Computed values

cesium lithium iodide (CsLi2I3) in P-4m2 by AM05 -> calculated smallest direct gap 4.102 eV
Al2BiIn8P8Sb in Pm, -2% (010) biaxial strain by DFT-HSE06 -> calculated smallest direct gap 0.611 eV
thallium copper tin telluride (TlCuSnTe3) in P2_1/m by PET-OMAD-S (machine-learned potential) -> volume 28.7 Å³/atom
lithium calcium silver chloride (LiCa2AgCl6) in R3 by DFT (LDA) (remark: doubtful) -> hole mass (harmonic mean over directions) 3.182 m_e
CS2 in P4_2/mnm, P = 2 GPa by HISS -> mean electron mass 0.84 m_e
intermetallic TaCo2 in Fd-3m, P = 6 GPa by DFT-PBEsol -> net moment 0.17 μB/atom
lead aluminum niobium oxide (Pb2AlNbO6) in Fm-3m by DFT-PBEsol -> energy of formation -2.26 eV/atom
PbTiTeO6 in P-6c2 by DFT-r2SCAN -> bulk modulus 107 GPa
WMoSi3C5 in R3m, -4.5% biaxial strain in the (0001) plane, other dimensions held by MN15-L -> density of states within about 0.2 eV of the Fermi level 0.381 states/eV per atom
intermetallic Pd3Zn2In in P4/mmm by DFT-PBEsol -> lowest optical phonon at the zone centre (negative if imaginary) 79.28 cm⁻¹
W2MoVTe8 in P3m1, +1.5% biaxial strain in the (0001) plane, other dimensions held by DFT-HSE06 -> net moment 0.08 μB/atom
calcium lanthanum iron silicide (CaLaFe4Si4) in P4/mmm by AM05 -> density of states within about 0.2 eV of the Fermi level 0.770 states/eV per atom
BaIrIn2 in Cmcm, at 3 GPa by DFT-r2SCAN -> density of states within about 0.2 eV of the Fermi level 0.423 states/eV per atom
manganese zinc carbide (Mn2ZnC) in R-3m by DFT-PBEsol -> volume 10.7 Å³/atom
intermetallic ZnGa6Al in P4/mmm, P = 10 GPa by M06-SX -> calculated band gap 0.00 eV
titanium ruthenium nickel silicide (TiRuNiSi3) in R3m by DFT-PBEsol -> energy of formation -0.52 eV/atom
intermetallic ScIrCoSn in F-43m by DFT-PBEsol -> calculated band gap 0.00 eV
zirconium niobium germanide (Zr2Nb2Ge3) in C2/m, +1.5% (001) biaxial strain by DFT-r2SCAN -> calculated band gap 0.00 eV
intermetallic V2RhPd in P4/mmm by DFT-HSE06 -> lowest optical phonon at the zone centre (negative if imaginary) 99.44 cm⁻¹
manganese ruthenium gallium nitride (Mn2RuGaN) in P4/mmm by DFT-r2SCAN -> volume 12.4 Å³/atom
copper indium selenide (CuInSe2) in C2/m by DFT-r2SCAN -> density of states within about 0.4 eV of the Fermi level 0.314 states/eV per atom
C14H6Br2O2 in P-1, at 2 GPa by DFT (LDA) (remark: doubtful) -> mean electron mass 2.68 m_e
CO2 in Pbcn, P = 0.5 GPa by r²SCAN+D3(BJ) (remark: doubtful) -> hole mass (harmonic mean over directions) 2.809 m_e
Cu2GeHgSe2Te2 in Amm2, under uniaxial strain of +1.2% in the [100] direction by DFT-r2SCAN -> lattice constant a 8.605 Å, lattice constant b 8.495 Å, lattice constant c 11.40 Å, density 6.486 g/cm³, mean distance to the nearest neighbour 2.514 Å, shortest distance from Cu to its first shell of neighbours 2.420 Å
Mg3CdHf4Pd6 in Pm by DFT-PBEsol -> energy of formation -0.50 eV/atom
Cs2NiO6Te in P-3m1 by GW (G0W0@r²SCAN) -> calculated smallest direct gap 4.080 eV
magnesium cadmium mercury telluride (Mg2Cd2HgTe5) in Cm by DFT-r2SCAN -> calculated band gap 1.39 eV
Mg5PbSSe5 in R3 by DFT (LDA) -> calculated smallest direct gap 1.953 eV
cadmium tin zinc selenide (Cd2Sn2ZnSe5) in R3m, P = 4.5 GPa by DFT (LDA) -> density of states within about 0.2 eV of the Fermi level 0.103 states/eV per atom
C7H7N5O2S in P-1, P = 1.5 GPa by rVV10 -> volume 9.6 Å³/atom; vs observed: C7H7N5O2S (P-1) at ambient pressure: volume = 10.99 Å³/atom (296 K, diffraction)
In3LaPd2RhY2 in Amm2 by mBEEF -> energy of formation -0.93 eV/atom
hafnium zirconium molybdenum sulfide (HfZrMoS6) in P-31c by r²SCAN+D3(BJ) -> spin polarisation near the Fermi level 94.36 %, largest spin moment on one atom 1.617 μB